Simulation summary

Calculations on a magnesium-on-phosphorus substitution (site 2 of 5) in beryllium diphosphide (C2/c, #15) (1/32 substitution) with mBEEF (remark: doubtful: it includes the strain energy of another functional's geometry) yield a substitutional energy of 2.71 eV.

Calculations on a neutral aluminum monovacancy (next to 2 As and 2 Sb) in InAl3As3Sb (Amm2, #38) (relative to the pure elements, supercell of 32 atoms) with hybrid DFT (HSE06) (remark: doubtful: it includes the strain energy of another functional's geometry) yield a formation enthalpy of 3.70 eV.

With DFT (r2SCAN), we obtain for ordered Ta0.25Nb0.75S2 (R-3m, #166) (remark: doubtful: it includes the strain energy of another functional's geometry) an excess enthalpy over a mechanical mixture of R-3m TaS2 and R-3m NbS2 of -2.611 meV per atom.

With r²SCAN+rVV10, we obtain for an arsenic-on-selenium substitution in ordered PdSe0.5S1.5 (P2_1, #4) (1/4 substitution) a near-Fermi-level density of states (DOS, window half-width ≈ 0.4 eV) of 0.220 states/eV per atom.

With r²SCAN+D3(BJ), we obtain for a two-dimensional crystal of germanium phosphide (R-3m, #166) (2L) a calculated direct band gap of 1.929 eV. When bulk GeP (C2/m) is measured, the band gap is 0.9 eV.

Calculations on the (101) surface of SrRh2Sn2 (I4/mmm) (4.1 Å film) with r²SCAN+SOC (remark: doubtful) yield a near-Fermi-level density of states (DOS, window half-width ≈ 0.2 eV) of 0.725 states/eV per atom.

Calculations on Eu substituting for Ba in Ba4As (I4/m) (1 in 20) with hybrid DFT (HSE06) yield a near-EF spin polarization of 0.95 %, a net spin magnetisation per cell of 7.195 μB and a largest local spin magnetic moment μ_spin of 7.054 μB.

Calculations on Hf4Se7S (Pm) with HSE06+D3(BJ) yield a formation energy per atom of -1.57 eV atom⁻¹.

Calculations on a tin-on-phosphorus substitution in In3Al3PAs5 (P1, #1) (1/4 substitution) with hybrid DFT (HSE06) yield a calculated largest gap near EF of 1.256 eV and a calculated energy gap between occupied and unoccupied states of 0.000 eV.

Calculations on a zinc-on-copper substitution in CoAg2Cu (Pmm2, #25) (1/8 substitution) with DFT-PBEsol yield a near-Fermi-level density of states (DOS, window half-width ≈ 0.4 eV) of 0.879 states/eV per atom, a near-EF spin polarization of -64.51 %, a net spin magnetisation per cell of 12.75 μB and a largest local spin magnetic moment μ_spin of 1.673 μB.

Calculations on the (10-10) Hf3PtAl3Ge2 surface (P-62m, #189) (film thickness 5.9 Å) with SG4 yield a near-Fermi-level density of states (DOS, window half-width ≈ 0.2 eV) of 0.625 states/eV per atom.

Calculations on the (110) surface of Fe3Pd5 (P4/mmm) (9.6 Å film) with HSEsol (remark: doubtful: it includes the strain energy of another functional's geometry) yield a surface energy σ of 1.75 J/m^2.